DFT results

At the r2SCAN level, La4Sn5Si2 [Pmm2, orthorhombic] shows a formation energy of -0.7 eV per atom.
According to PBEsol, perovskite CaNbO3(001) has a WF of 2.7 eV.
At the r2SCAN level, TlSc4S3 [P6_3/mmc, hexagonal] shows a bulk modulus B of 92 GPa.
According to r2SCAN, HfZr3(20-21) [P6_3/mmc, hexagonal] (remark: on (20−21), next to Hf and Zr) has an adsorption energy ΔE_ads of H2 dissociated into neighboring fragments, calculated with r2SCAN of -2.02 eV.
At the r2SCAN level, FeRhAs4(110) [P2/m, monoclinic] (remark: on (110), O next to Fe, H to As) shows a dissociation barrier of adsorbed H2O (r2SCAN) of 0.99 eV, a kinetic barrier to dissociative adsorption of H2O gas with the r2SCAN meta-GGA of 0.54 eV, an adsorption energy ΔE_ads of H2O dissociated into neighboring fragments, calculated with r2SCAN of 0.08 eV and a r2SCAN transition-state energy for H2O dissociation of 0.542 eV.
At the r²SCAN+U level, VMo2O6 [P42/mnm] shows a magnetization M of 0.6 μB/atom.
According to r2SCAN, the (10-1) surface of Ba2CrO4 [P21/c] has a surface energy σ of 0.7 J m-2.
According to r2SCAN, Ga2Si2O7 [C2/c] has a hydrogenic donor binding energy of 136.7 meV, a hydrogenic donor radius of 7.2 Å and a static dielectric constant for point-charge screening of 7.4.
According to r²SCAN+rVV10, the (131) surface of Rb2KGdI6 [C2] has a surface energy σ of 0.2 J m-2.
At the r2SCAN level, Ca3Ag3SiP2 [P-62m, hexagonal] shows a bulk modulus B of 72 GPa.
According to r2SCAN, a H interstitial defect (H_i) in LiPd7As2 [I4/mmm, tetragonal] has a binding energy (BE) of one additional H atom of 0.25 eV, a ΔV_rel(H_i) of 2.0 Å^3 and a M_tot(host cell + one H atom) − M_tot(host cell) of 0.00 Bohr magnetons.
According to r2SCAN, Lu5Ge3 [P6_3/mcm, hexagonal] has a bulk modulus B of 84 GPa.
According to r²SCAN+rVV10, stannite Ag2ZnSiSe4 has a bulk modulus B of 61 GPa.
At the r2SCAN level, TiNiSi-type MnCoGe(201) shows a WF of 4.4 eV.
According to r2SCAN, Mg2CdSe3 [Cmc2_1, orthorhombic] has a bulk modulus B of 50 GPa.
According to HSE06+D3, Zn2TeSe [P-4m2, tetragonal] has a magnetization M of 0.0 μB/atom.
According to r²SCAN+rVV10, Sc4S(01-12) [R-3m, rhombohedral] has a surface energy σ of 1.2 J m-2.
According to r2SCAN, half-Heusler ZrCoSb has a volume of 19 Å³ per atom.
At the G0W0 with the Bethe-Salpeter equation (from r²SCAN) level, Ca2Ge3O8 [C2/m, monoclinic] shows a lowest direct exciton energy (G0W0+BSE) of 5.76 eV and a calculated excitonic binding energy entering the optical bandgap of 0.47 eV.
According to RPBE, TbPtAs(10-14) [P6_3/mmc, hexagonal] has a DFT (RPBE) adsorption energy for H* of -0.52 eV, a DFT (RPBE) adsorption energy for O* of -1.32 eV and a difference in energy of adsorption (H minus O) at the GGA-RPBE level of 0.81 eV.
According to r2SCAN, Sr3Al2Si2 [Immm, orthorhombic] has a formation energy of -0.5 eV per atom.
According to r2SCAN, the (010) surface of Sc2Zr3Ge4 [Pnma] has a surface energy σ of 1.3 J m-2.
At the r2SCAN level, Fe3Ga4 [C2/m, monoclinic] shows a magnetization M of 0.0 μB/atom. Experiment gives it a net moment of 0.643 μB/atom (at a low temperature, from the saturation magnetisation, on a single crystal).
According to r2SCAN, TlAl7Te16O44 [P1, triclinic] has a calculated band gap including spin-orbit coupling of 3.23 eV.
At the r2SCAN level, AgCdAlTe3 [Cc, monoclinic] shows a mass per unit volume of 5.42 g/cm³, a ΔE vs. competing phases of 13 meV per atom and an E_coh of 2.86 eV per atom.
At the r2SCAN level, CeMnSi [P4/nmm, tetragonal] shows a bulk modulus B of 62 GPa.
According to r2SCAN, Zr2CdN [Cmcm, orthorhombic] has a bulk modulus B of 133 GPa.
According to r2SCAN, Sr3Fe2O4Cl2 [I4/mmm] has an elongation ratio of the Wulff shape of 1, a Wulff shape flatness of 4.75, a relative area of the most exposed facet family in the Wulff construction of 71 %, an average surface energy of the equilibrium crystal shape of 0.32 J m-2, an E_form (5 nm NP) of -2.352 eV per atom and a Wadell sphericity of the Wulff polyhedron of 0.63.
According to r2SCAN, a neutral O vacancy defect (v_O) in pyrochlore bismuth iridate has a change in net magnetic moment per vacancy of 0.00 Bohr magnetons.
According to HSE06, Pr2GeP [Cmcm] (remark: 4f moments left out) has a magnetization M of 0.0 μB/atom.
According to GW (G0W0 from r²SCAN), zircon-type LuVO4 [I41/amd] (start: r²SCAN) has a calculated energy band gap of 5.1 eV. In the lab, it shows a band gap of 3.87 eV (luminescence excitation spectra).
At the r²SCAN+rVV10 level, NaMo3Te3 [P63/m] shows a volume of 24 Å³ per atom.